{"formula": "(100)-oriented orthorhombic ordered In0.5Al0.5N surface", "sg": "Pna21, #33", "case": "14.4 Å film", "xc": "HSE06@PBE", "calculated smallest direct gap [eV]": 2.168, "lab value": "In0.5Al0.5N (alloy, wurtzite, P63mc): optical gap = 2.56 eV (film, sputtered on sapphire, degenerate n-type 10^20-10^21 cm-3, Burstein-Moss shifted)"}
{"formula": "RbTlTe", "sg": "Pnma", "case": "(010) surface, 10.2 Å film", "xc": "r2SCAN+D3(BJ)", "ionization energy [eV]": 3.90}
{"formula": "monoclinic ReMoS4", "sg": "C2/m, #12", "case": "2D sheet, 2 layers", "xc": "DFT (LDA)", "density of states within about 0.2 eV of the Fermi level [states/eV per atom]": 0.501}
{"formula": "YGaSe3", "sg": "P3m1", "case": "sheet, 2 layers", "xc": "PBE+D3(BJ)", "mean distance to the nearest neighbour [Å]": 2.539, "height between the outermost atoms [Å]": 16.20, "mean spacing of the layers [Å]": 9.595}
{"formula": "(001)-oriented monoclinic AgAsO2 surface", "sg": "C2, #5", "case": "18.9 Å film", "xc": "DFT-PBEsol", "calculated smallest direct gap [eV]": 2.344}
{"formula": "cubic ordered Mg0.25Cd0.75O", "sg": "Pm-3m, #221", "xc": "DFT-PBE", "volume [Å³ per atom]": 12.8}
{"formula": "orthorhombic GeS", "sg": "Pnma", "xc": "rev-vdW-DF2", "lattice constant a [Å]": 10.56, "lattice constant b [Å]": 3.685, "lattice constant c [Å]": 4.278, "density [g/cm³]": 4.176, "mean distance to the nearest neighbour [Å]": 2.461, "mean spacing of the layers [Å]": 5.282, "lab value": "a = 10.494, b = 3.642, c = 4.305 Å (orthorhombic layered, single crystal, 300 K, single-crystal XRD, on the paper's own axes), density = 4.24 g/cm³ (orthorhombic)"}
{"formula": "triclinic VTaTi2O8", "sg": "P1, #1", "xc": "DFT-PBE", "density [g/cm³]": 5.733, "mean distance to the nearest neighbour [Å]": 1.922, "lattice constant a [Å]": 4.680, "lattice constant b [Å]": 5.564, "lattice constant c [Å]": 5.574, "mean distance from V to its 6 nearest neighbours [Å]": 2.004}
{"formula": "orthorhombic ordered Sn0.75Ge0.25O2", "sg": "Immm, #71", "case": "neutral vacancy on the Sn sublattice (V_Sn) (site 2 of 2), 24-atom cell", "xc": "DFT-PBEsol", "net spin moment of the cell [μB]": 3.994, "largest spin moment on one atom [μB]": 0.517}
{"formula": "(100)-oriented orthorhombic PtIrGeSi surface", "sg": "Pmn21, #31", "case": "7.2 Å film", "xc": "DFT-r2SCAN", "mean distance to the nearest neighbour [Å]": 2.373, "distance between the film's outermost nuclei [Å]": 5.871, "shortest distance between two atoms [Å]": 2.280}
{"formula": "Hf3ZrN4", "sg": "Imm2", "case": "(100) surface, 4.7 Å film", "xc": "DFT-r2SCAN", "work function [eV]": 3.90}
{"formula": "HfZrTi2Si4", "sg": "P-1", "case": "Ge substituting for Si (next to 1 Hf, 2 Si, 4 Ti and 2 Zr), 1 in 16", "xc": "PET-OMat-S (machine-learned potential)", "substitution energy [eV]": 0.34}
{"formula": "Ga4AlP2As3", "sg": "R3m", "case": "(11-20) surface, 5.9 Å film", "xc": "DFT-PBE", "ionization energy [eV]": 5.12}
{"formula": "GaAl3As2SbP", "sg": "Pm", "xc": "MS2", "remark": "doubtful: it includes the strain energy of another functional's geometry", "formation energy [eV per atom]": -0.45}
{"formula": "monoclinic Ga2In3AlP2Sb4", "sg": "C2, #5", "xc": "DFT-PBEsol", "shear modulus (Hill average) [GPa]": 27.98, "Young's modulus (Hill average) [GPa]": 71.56, "highest zone-centre vibration of the computed cell [cm⁻¹]": 365.6, "energy of mixing from In2GaPSb2 and Al2GaPSb2 in the I-4m2 structure [meV/atom]": 0.339, "Poisson's ratio (Hill average)": 0.279, "Vickers hardness (empirical estimate) [GPa]": 4.224}
{"formula": "(010)-oriented monoclinic ZnAg3 surface", "sg": "C2/m, #12", "case": "5.7 Å film", "xc": "PET-OMat-S (machine-learned potential)", "surface energy [J/m²]": 0.89}
{"formula": "B4 MgO", "xc": "DFT-PBE", "volume [Å³ per atom]": 12.2, "lab value": "MgO (Fm-3m): volume = 9.34 Å³/atom (296 K, diffraction)"}
{"formula": "ZnCdHg10Te12", "sg": "P1", "xc": "DFT-PBEsol", "density [g/cm³]": 8.685, "mean distance to the nearest neighbour [Å]": 2.727, "lattice constant a [Å]": 8.954, "lattice constant b [Å]": 8.955, "lattice constant c [Å]": 11.02, "mean distance from Cd to its 4 nearest neighbours [Å]": 2.860}
{"formula": "(100)-oriented D022 Al3V surface", "sg": "I4/mmm, #139", "case": "9.4 Å film", "xc": "DFT-PBE", "mean distance to the nearest neighbour [Å]": 2.656, "distance between the film's outermost nuclei [Å]": 7.683, "shortest distance between two atoms [Å]": 2.578}
{"formula": "orthorhombic ordered GaSb0.5As0.5", "sg": "Pmm2, #25", "xc": "DFT-PBE", "lattice constant a [Å]": 4.235, "lattice constant b [Å]": 12.72, "lattice constant c [Å]": 5.969}
{"formula": "monoclinic Bi3SbSeTe5", "sg": "Cm, #8", "xc": "rVV10", "volume [Å³ per atom]": 34.7}
{"formula": "(11-20)-oriented rhombohedral ordered Ga0.6Al0.4Sb surface", "sg": "R3m, #160", "case": "6.6 Å film", "xc": "DFT-PBE", "surface energy [J/m²]": 0.51}
{"formula": "β-Si3N4", "sg": "P63/m", "case": "(0001) surface, 4.4 Å film", "xc": "vdW-DF-C09", "calculated smallest direct gap [eV]": 1.293, "lab value": "bulk Si3N4 (c (cubic), Fd-3m): band gap = 4.8 eV"}
{"formula": "zircon-type BNbO4", "xc": "DFT (LDA)", "volume [Å³ per atom]": 8.6, "lab value": "volume = 8.81 Å³/atom (diffraction)"}
{"formula": "corundum (Al2O3)", "case": "N atom occupying an O lattice site (N_O), 1 in 24", "xc": "SevenNet-0+D3(BJ) (machine-learned potential)", "substitution energy [eV]": 5.36}
{"formula": "orthorhombic Al2VSc", "sg": "Pmmm, #47", "xc": "MACE-MPA-0 (machine-learned potential)", "remark": "without LO-TO splitting", "highest zone-center phonon [cm⁻¹]": 297}
{"formula": "(001)-oriented monoclinic MoTiSi4 surface", "sg": "P2/c, #13", "case": "5.9 Å film", "xc": "DFT (LDA)", "calculated band gap [eV]": 0.00}
{"formula": "MgZnSi2N4", "sg": "Pc", "case": "neutral N vacancy (site 4 of 4), 32-atom cell, from the pure elements", "xc": "DFT-PBE", "formation energy [eV]": 5.05}
{"formula": "tetragonal Bi2O2Se", "sg": "I4/mmm, #139", "case": "neutral Bi-on-Se antisite defect (Bi_Se), 25-atom cell, from the pure elements", "xc": "DFT-PBEsol", "remark": "doubtful: it includes the strain energy of another functional's geometry", "formation energy [eV]": 2.52}
{"formula": "rhombohedral Hf7Ba2O16", "sg": "R-3, #148", "case": "neutral vacancy on the O sublattice (V_O) (site 3 of 4), 25-atom cell", "xc": "DFT-PBEsol", "mean outward shift of the defect site's first shell of neighbours [Å]": -0.015, "largest shift of a host atom [Å]": 0.099}
{"formula": "(100)-oriented orthorhombic Ni2CoSi6 surface", "sg": "Immm, #71", "case": "7.6 Å film", "xc": "r2SCAN+rVV10", "density of states within about 0.2 eV of the Fermi level [states/eV per atom]": 0.255}
{"formula": "orthorhombic AlIn2P2As", "sg": "Imm2, #44", "xc": "PET-OMat-S (machine-learned potential)", "volume [Å³ per atom]": 25.3}